Simulation summary

PET-OMat-S (machine-learned potential) gives TbCuIn in P-62m (-2.25% biaxial strain in the (0001) plane) a strain energy of 6.752 meV atom⁻¹ and an avg. in-plane stress (+ = tension) of -1.927 GPa.
DFT (PBE) predicts that Ti2NbN3 in Immm (+1.5% uniaxial strain along [100], other dimensions held) has a theoretical band gap Eg of 0.00 eV.
MACE-MPA-0 (machine-learned potential) predicts that ordered Ga0.5Al0.5P in P3m1, No. 156 (+1.5% strain applied along the [0001] axis) has a strain energy of 2.431 meV atom⁻¹ and a tension-positive uniaxial stress of 2.465 GPa.
r2SCAN+rVV10 gives B5 In1 N3 P3 in Amm2, No. 38 a theoretical band gap Eg of 0.69 eV.
DFT (PBEsol) predicts that Al3 As2 In3 P4 in Cm, No. 8 has a cell volume per atom of 23.6 Å^3/atom.
DFT-LDA predicts that Ge3 Si2 Sn1 in I-4m2, No. 119 (remark: doubtful: the gap is so narrow that the bands may be inverted) has an average electron effective mass of 0.28 m0.
SevenNet-0 (machine-learned potential) predicts that Al1 Ba1 Br2 Ga1 O3 in P-62c, No. 190 has a cell volume per atom of 20.5 Å^3/atom.
DFT (r2SCAN) gives Ga1 Na2 in I4/mcm, No. 140 (with the lattice vectors of Na2Au) (remark: doubtful) a density of electronic states g(E) within roughly 0.2 eV on either side of the Fermi level of 0.405 states/eV per atom.
DFT-LDA gives Cd2 Cl6 Zn1 in C2/m, No. 12 (+1.6% biaxial strain parallel to (010)) a cell volume per atom of 22.2 Å^3/atom.
PET-OMAD-S+D3(BJ) (machine-learned potential) predicts that delafossite CuScO2 in R-3m, No. 166 has a cell volume per atom of 12.3 Å^3/atom. In experiments on it, the volume is 12.75 Å³/atom (diffraction).
DFT-LDA predicts that wurtzite AlP in P6_3mc, No. 186 (-3.6% biaxial strain parallel to (11-20)) (remark: without LO-TO splitting) has a top zone-centre optical mode of 460 cm-1.
DFT-LDA predicts that YScInN3 in P3m1 has an average electron effective mass of 0.47 m0.
DFT (PBEsol) predicts that α-cristobalite SiO2 in P41212 has a cell volume per atom of 12.7 Å^3/atom. In the lab, it shows a volume of 14.27 Å³/atom (diffraction).
DFT (PBEsol) predicts that Al3 Ga3 In2 N8 in Pm, No. 6 (-1% biaxial strain parallel to (001)) has a longest center-to-vertex distance in the N coordination polyhedron of 2.174 Å and a (001) out-of-plane strain of 0.539 %.
DFT (PBEsol) gives Se3 Te5 V2 W2 in P3m1, No. 156 (spins antiparallel between neighbouring (0001) planes) a theoretical band gap Eg of 0.00 eV.
vdW-DF predicts that Pb1 Sn1 Te2 in P4/mmm, No. 123 (-0.75% strain applied along the [100] axis) has a lowest optical-branch frequency at the BZ center (negative for an imaginary mode) of -54.10 cm-1.
GLLB-SC gives ordered Ge0.75Si0.25O2 in C2, No. 5 (+1% biaxial strain parallel to (001)) a hole eff. mass (directional harmonic avg.) of 3.363 m0.
DFT-LDA predicts that Bi1 K1 Te2 in R-3m, No. 166 (remark: doubtful) has a mean high-frequency relative permittivity of 12.13 and a directionally averaged long-wavelength refractive index of 3.483.
DFT (PBE) gives Al1 B1 N4 Y2 in Cm, No. 8 a cell volume per atom of 13.4 Å^3/atom.
hybrid DFT (HSE06) gives half-Heusler ZrPdSn a theoretical lowest direct band-gap energy E_dir of 1.435 eV.
DFT-LDA gives Cr2 Mo1 N4 W1 in P3m1, No. 156 (+0.8% biaxial strain parallel to (0001)) a density of electronic states g(E) within roughly 0.4 eV on either side of the Fermi level of 0.554 states/eV per atom, a strain energy of 2.822 meV atom⁻¹ and an avg. in-plane stress (+ = tension) of 6.202 GPa.
PET-OMat-S (machine-learned potential) gives Co8 Ir1 Ta2 Zr1 in Cm, No. 8 a bulk modulus B0 of 212 GPa.
DFT (PBE) predicts that Al1 C2 Ge1 Sc4 in P-6m2, No. 187 has a calculated density of 3.643 g cm⁻³, an average distance from each atom to its closest neighbor of 2.476 Å, an a of 3.310 Å, a c-axis length of 14.58 Å and a ⟨d⟩ from the Sc site to its 3 NNs of 2.278 Å.
LAK predicts that wurtzite Si0.5Ge0.5 in P6_3mc, No. 186 (-2.4% biaxial strain parallel to (11-20)) has a cell volume per atom of 21.1 Å^3/atom.